[DFT (PBEsol)] HfNb2 (P-3m1, No. 164) (remark: without LO-TO splitting): highest zone-center phonon frequency = 190 cm⁻¹
[SevenNet-0+D3(BJ) (machine-learned potential)] BiSbTe3 (Cm) (remark: without LO-TO splitting): highest zone-center phonon frequency = 157 cm⁻¹ [measured: BiSbTe3 (alloy, R-3m): highest zone-centre phonon = 155.5 cm⁻¹ (Raman)]
[PET-OMAD-S (machine-learned potential)] TiNbC (P3m1, No. 156) (remark: without LO-TO splitting): highest zone-center phonon frequency = 630 cm⁻¹
[DFT (PBE)] Sc3In2N5 (Immm) (remark: without LO-TO splitting): highest zone-center phonon frequency = 585 cm⁻¹